First-principles data

Task: estimate the hybrid DFT (HSE06) result for Cu3Ga3Te4Se2 [No. 5].
Answer: computed minimum direct band gap 1.31 eV, computed energy gap including spin-orbit interaction 1.11 eV and computed minimum direct band gap with spin-orbit coupling 1.11 eV

Task: estimate the GW (G0W0 from r²SCAN) result for In(TeO3)F [No. 14].
Answer: computed minimum direct band gap 5.72 eV, QP weight at the VBM 0.78, QP weight at the CBM 0.82, computed energy gap including spin-orbit interaction 5.58 eV and computed minimum direct band gap with spin-orbit coupling 5.68 eV

Q: What does GW (G0W0 from r²SCAN) give for Ga2AlN3 [No. 44]?
A: The computed minimum direct band gap is 4.19 eV, the QP weight at the VBM is 0.79, the QP weight at the CBM is 0.82, the computed energy gap including spin-orbit interaction is 4.19 eV and the computed minimum direct band gap with spin-orbit coupling is 4.19 eV.
Measurements on Ga2AlN3 (alloy, P63mc) find a band gap of 4.09 eV (film, photoluminescence peak).

Task: estimate the hybrid DFT (HSE06) result for Y(TeO3)F [P21/m].
Answer: computed minimum direct band gap 4.61 eV, computed energy gap including spin-orbit interaction 4.53 eV and computed minimum direct band gap with spin-orbit coupling 4.60 eV

Q: What does hybrid DFT (HSE06) give for CdBrF [P21/m]?
A: The computed minimum direct band gap is 3.77 eV and the computed energy gap including spin-orbit interaction is 3.72 eV.

Task: estimate the hybrid DFT (HSE06) result for KY(SO4)2 [No. 148].
Answer: computed minimum direct band gap 7.79 eV and computed energy gap including spin-orbit interaction 7.68 eV

Q: What does hybrid DFT (HSE06) give for C14H14IN3 [No. 2]?
A: The computed minimum direct band gap is 2.47 eV, the computed energy gap including spin-orbit interaction is 2.19 eV and the computed minimum direct band gap with spin-orbit coupling is 2.22 eV.

Q: What does hybrid DFT (HSE06) give for Sn3(PO4)2 [No. 14]?
A: The computed minimum direct band gap is 4.65 eV, the computed energy gap including spin-orbit interaction is 4.34 eV and the computed minimum direct band gap with spin-orbit coupling is 4.64 eV.